Simulation summary

revTPSS predicts that C2SiTi in R3m, #160 (lattice fixed to that of MoSiC2) has a calculated direct band gap of 1.210 eV.
r2SCAN meta-GGA predicts that Au4FN in I-4m2, #119 has a cell volume per atom of 16.9 Å³/atom.
HSE03 predicts that Pb3STe2 in I4/mmm (+1.6% biaxial strain in the (001) plane, other dimensions held) has a calculated direct band gap of 0.740 eV.
DFT (PBEsol) predicts that β-NiZn in Pm-3m has a calculated density of 8.954 g/cc, a mean nearest-neighbour (NN) spacing of 2.463 Å, a unit cell dimension a of 2.844 Å and a smallest separation between any nickel atom and another atom of 2.463 Å. In the lab, NiZn (Pm-3m) shows a = 2.914 Å (β, CsCl (B2) type, high-temperature phase, near-equiatomic, not retained by quenching, X-ray diffraction).
DFT (PBEsol) gives Co2NiSe4 in Fd-3m, #227 a calculated electronic band gap of 0.00 eV.
DFT (PBEsol) predicts that GaInN3Sc in Imm2, #44 ((001) biaxial strain, ε = +1.2%) has an energy relative to the unstrained structure of 1.789 meV/atom and a mean biaxial stress (tension positive) of 1.797 GPa.
rev-vdW-DF2 predicts that PbSnSbF in Amm2 has a density of states N(E) averaged over approximately E_F ± 0.2 eV of 0.423 states/eV per atom and a mean carrier speed at the Fermi energy of 6.041 10⁵ m/s.
PET-OMat-S (machine-learned potential) predicts that rutile germanium oxide in P4_2/mnm, #136 ([110]–[001] shear strain: +2.25%) has an energy relative to the unstrained structure of 2.072 meV/atom and a shear stress of 2.984 GPa.
PBEsol+D3(BJ) gives AsGa6P5 in Pmm2, #25 a cell volume per atom of 20.5 Å³/atom.
DFT (PBEsol) predicts that ordered PdGe0.5Si0.5 in P2_1/m, #11 (lattice fixed to that of Ni2GeSi) has a density of states N(E) averaged over approximately E_F ± 0.2 eV of 0.185 states/eV per atom.
HSE06@PBE gives hexagonal La2O3 in P-3m1 (-0.75% uniaxial strain along [1-100]) a calculated electronic band gap of 5.69 eV. As measured, unstrained La2O3 (P-3m1) has a band gap of 6.0 eV.
vdW-DF2 gives HfN3TiZr in P3m1, #156 (under biaxial strain of +3% in the (0001) plane, other dimensions fixed) a calculated electronic band gap of 0.00 eV.
rev-vdW-DF2 gives Zn6S5Te in P3m1 (remark: doubtful: the gap is so narrow that the bands may be crossed or inverted) a calculated direct band gap of 0.049 eV.
PW91 gives Li4O5Te in P-1, #2 ((010) biaxial strain, ε = -4.5%) a harmonic mean of the directional hole effective masses of 1.819 m_0.
PET-OMat-S (machine-learned potential) predicts that RuCoAl2 in P4/mmm (at 6 GPa) (remark: without LO-TO splitting) has a top zone-centre optical mode of 385 cm⁻¹.
optB88-vdW gives a sheet of SnMgO2 (+3% uniaxial strain along a shortest lattice vector) (remark: doubtful) an E_vac − E_CBM of 1.73 eV.
DFT-LDA predicts that Bi2SbTe3 in P3m1, #156 has a cell volume per atom of 32.5 Å³/atom.
r2SCAN meta-GGA gives α-quartz silicon dioxide (under biaxial strain of +1% in the (0001) plane, other dimensions fixed) a mean nearest-neighbour (NN) spacing of 1.613 Å, a d_min(O–first shell) of 1.613 Å and a distance from oxygen to the furthest atom in its first coordination sphere of 1.617 Å.
PBE+D3(BJ) gives Li2Si2Sr in I4/mmm, #139 (remark: doubtful: it includes the strain energy of another functional's geometry) a formation energy per atom of -0.34 eV/atom.
PET-OMAD-S (machine-learned potential) predicts that Li2Zn in I4/mmm, #139 has a cell volume per atom of 15.8 Å³/atom.
r2SCAN meta-GGA predicts that wurtzite InN in P63mc has a shear modulus (VRH average) of 56.87 GPa, a polycrystalline Young's modulus (Hill) of 150.1 GPa, an elastic stiffness c11 of 223.1 GPa, an elastic stiffness c12 of 109.9 GPa, an elastic stiffness c13 of 89.57 GPa and an elastic stiffness c33 of 226.8 GPa. Experimentally, it has a C12 of 104 GPa (wurtzite, 300 K). Experimentally, InN (P63mc) has a C11 of 225 GPa (film, grazing-incidence inelastic x-ray scattering), a C13 of 108 GPa (film, grazing-incidence inelastic x-ray scattering) and a C33 of 265 GPa (film, grazing-incidence inelastic x-ray scattering).
GFN1-xTB (tight binding) predicts that Si3CGe2 in P3m1 (-4.5% biaxial strain in the (0001) plane, other dimensions held) has a density of states N(E) averaged over approximately E_F ± 0.2 eV of 0.168 states/eV per atom, an energy relative to the unstrained structure of 51.38 meV/atom and a mean biaxial stress (tension positive) of -10.62 GPa.
DFT (PBE) predicts that Heusler Ni2MnSn in Fm-3m has a density of states N(E) averaged over approximately E_F ± 0.2 eV of 0.652 states/eV per atom, a mean carrier speed at the Fermi energy of 4.485 10⁵ m/s, a spin polarisation in the vicinity of the Fermi level of -26.78 % and a maximum local spin moment of 3.560 μ_B.
r2SCAN meta-GGA predicts that MnPt2Se3 in P-3m1, #164 (lattice fixed to that of Pt2HgSe3) has a density of states N(E) averaged over approximately E_F ± 0.4 eV of 0.247 states/eV per atom, a spin polarisation in the vicinity of the Fermi level of -35.86 % and a maximum local spin moment of 4.521 μ_B.
GFN1-xTB (tight binding) gives Al3GaIn2P6 in P-4m2, #115 ((110) biaxial strain, ε = -2%) an energy relative to the unstrained structure of 5.675 meV/atom and a mean biaxial stress (tension positive) of -2.032 GPa.
PET-OMat-S (machine-learned potential) predicts that a sheet of GeSe (+2% biaxial strain in its plane) (remark: doubtful: it relaxed to a cell whose proportions differ from the given one's by over 8%; without LO-TO splitting) has a top zone-centre optical mode of 236 cm⁻¹.
DFT (PBE) gives zinc-blende aluminium phosphide ((110) biaxial strain, ε = -2.4%) a cell volume per atom of 20.3 Å³/atom.
optB88-vdW gives NbReS2Se2 in P-6m2, #187 (under biaxial strain of +3% in the (0001) plane, other dimensions fixed) a density of states N(E) averaged over approximately E_F ± 0.2 eV of 0.752 states/eV per atom, an energy relative to the unstrained structure of 24.76 meV/atom and a mean biaxial stress (tension positive) of 6.144 GPa.
vdW-DF-cx predicts that a two-dimensional structure of GeS4Sb2 (under an in-plane biaxial strain of -0.5%) (remark: doubtful) has a VBM depth below vacuum of 5.94 eV.
DFT-LDA predicts that Rb3NbO8 in I-42m (remark: doubtful: it includes the strain energy of another functional's geometry) has a formation energy per atom of -1.67 eV/atom.
r2SCAN+rVV10 predicts that As2MnO6 in P-31m, #162 (-2.4% axial strain in the [11-20] direction) has a maximum local spin moment of 4.582 μ_B.
DFT (PBEsol) predicts that ordered Hf0.75Zr0.25O2 in Pmm2, #25 has a distance from oxygen to the furthest atom in its first coordination sphere of 2.072 Å.